At the hybrid DFT (HSE06) level, silver(II) fluoride in I4/mcm shows a calculated E$_{g}$ of 1.00 eV. When AgF2 (alpha-AgF2, Pbca) is measured, the band gap is 2.2 eV (ceramic, spectroscopic ellipsometry). At the DFT (r2SCAN) level, Y$_{2}$RuZn$_{6}$ in P$\bar{3}$m1 shows a perceptual lightness L* of 82, an a* value of -2, a colour coordinate b* of 0.00 and a colour coordinate C* (CIELAB) of 2. According to hybrid DFT (HSE06), RbLiMnBr$_{4}$ in P2$_{1}$/m has a calculated E$_{g}$ of 4.72 eV. According to r2SCAN+U, CrB$_{2}$O$_{4}$ in C2/c has an effective electron mass at 2° to the a direction of 1.3 m0, an electron effective mass along the b axis of 1.4 m0 and an effective electron mass at 2° to the ab-plane normal of 7.3 m0. At the r2SCAN+rVV10 level, C$_{14}$H$_{12}$CdN$_{6}$O$_{2}$S$_{2}$ in P2$_{1}$/c shows an E$_{form}$ of -0.15 eV atom⁻¹. At the DFT (r2SCAN) level, ScNiAs$_{2}$ in P4/nmm shows a mean Bader effective charge Q$_{B}$ of Sc of 1.61 e, a mean Bader effective charge Q$_{B}$ of Ni of -0.08 e and a mean Bader effective charge Q$_{B}$ of As of -0.77 e. According to DFT (r2SCAN), LiTl$_{3}$Mo$_{2}$O$_{8}$ in P6$_{3}$mc has a modulus of rigidity of 9.3 GPa, a modulus of elasticity in tension of 25.6 GPa, a Poisson ratio (ν) of 0.38, a crystallographic density D$_{x}$ of 6.33 g/cm^3, a bulk modulus B of 34.9 GPa and a universal anisotropy index (5G_V/G$_{R}$ + K$_{V}$/K$_{R}$ − 6) of 1.8. At the r2SCAN+rVV10 level, LaSb$_{3}$Te$_{6}$ in P2$_{1}$/m shows an effective electron mass at 3° to the a direction of 0.25 m0, an electron effective mass along the b axis of 0.45 m0 and an effective electron mass at 3° to the ab-plane normal of 1.8 m0.